- ordered GaP₀.₅As₀.₅ in P-4m2, +1% equibiaxial strain in (100), other strain components zero: PW91 mean electron effective mass 0.04 m_e
- SiC in I-4m2, +1% (001) biaxial strain: PBEsol volume 10.7 Å³/atom; vs measured: unstrained SiC (R3m): volume = 10.33 Å³/atom (diffraction)
- SrBiO₂Cl in Cmcm: PBEsol volume 19.5 Å³/atom
- hafnium zirconium titanium sulfide (HfZrTi₂S₈) in Pm, -2.4% (001) biaxial strain: GFN1-xTB (tight binding) (remark: doubtful: it relaxed to a cell whose proportions differ from the given one's by over 8%) mean electron effective mass 5.54 m_e
- NiO in R-3m, +3% biaxial strain in the (11-20) plane, other dimensions held: PBEsol (remark: doubtful) mean electron effective mass 0.93 m_e
- InGaSeTe in Fmmm: r²SCAN+rVV10 calculated band gap 0.00 eV
- silver chloride (AgCl) in F-43m: PBEsol volume 25.5 Å³/atom; vs measured: AgCl (Fm-3m): volume = 21.33 Å³/atom (diffraction)
- Cd3Zn3Se2Te4 in P3m1: GLLB-SC calculated band gap 0.67 eV
- thallium strontium lead iodide (Tl₂SrPbI₆) in C2/m: r²SCAN mean electron effective mass 0.38 m_e
- Ag₂HBr in P4/nmm: PET-MAD-S 1.6 (machine-learned potential) (remark: doubtful: it relaxed to a cell whose proportions differ from the given one's by over 8%) lowest optical phonon at the zone centre (negative if imaginary) -430.7 cm⁻¹
- cesium scandium thallium chloride (Cs₂ScTlCl₆) in Fm-3m, +1.6% (001) biaxial strain: MACE-MPA-0 (machine-learned potential) volume 36.4 Å³/atom
- lithium zirconium tungsten oxide (Li₂ZrWO₆) in R3: PBEsol volume 10.7 Å³/atom
- Mg2CrMoO8 in I-4m2: PBE (remark: doubtful) formation energy -2.18 eV/atom
- cubic double perovskite Sr₂CrReO₆, +3% equibiaxial strain in (111), other strain components zero: PBE (remark: doubtful) density of states within about 0.2 eV of the Fermi level 0.277 states/eV per atom, spin polarisation near the Fermi level -99.93 %, largest spin moment on one atom 2.424 μB, energy relative to the unstrained cell 24.11 meV/atom, mean in-plane stress, positive in tension 10.25 GPa
- scandium tantalum niobium oxide (Sc₂TaNbO₈) in P2: MACE-MPA-0 (machine-learned potential) lowest optical phonon at the zone centre (negative if imaginary) 109.3 cm⁻¹
- WMoP₂Br₂ in P-6m2: LDA density of states within about 0.2 eV of the Fermi level 0.892 states/eV per atom